{"compound": "GdAg2In", "space_group": "Fm-3m", "method": "DFT (PBE)", "site magnetic moment (max.) [Bohr magnetons]": 7.00, "magnetisation μ0M [T]": 0.00, "unsigned degree of spin polarisation at EF [%]": 0.0, "energy of the lowest non-ferromagnetic order relative to the ferromagnetic state [meV per magnetic atom]": -7}
{"compound": "VNi3", "space_group": "I4/mmm", "method": "r2SCAN meta-GGA", "modulus of rigidity [GPa]": 109, "E [GPa]": 283}
{"compound": "PCl3", "space_group": "P-1", "method": "r2SCAN+D4", "ρ [g/cc]": 2.02, "energy above the lowest-energy combination of other phases [meV atom⁻¹]": -96}
{"compound": "Cs2H5Ru", "space_group": "No. 12", "method": "HSE06 hybrid DFT", "calculated energy gap [eV]": 2.58}
{"compound": "Cs4AgHgO4", "space_group": "C2/m", "method": "r2SCAN meta-GGA", "magnetization M [μB per atom]": 0.00}
{"compound": "Co2EuSi2", "space_group": "No. 139", "method": "r2SCAN meta-GGA", "calculated energy gap [eV]": 0.00, "lab value": "band gap 0 eV (a metal, no gap)"}
{"compound": "CrF6Re", "space_group": "No. 139", "method": "r2SCAN+U", "calculated energy gap [eV]": 1.20}
{"compound": "F3ISn2", "space_group": "No. 63", "method": "HSE06 hybrid DFT", "volume per atom [Å³/atom]": 23.6, "lab value": "volume 22.97 Å³/atom (diffraction)"}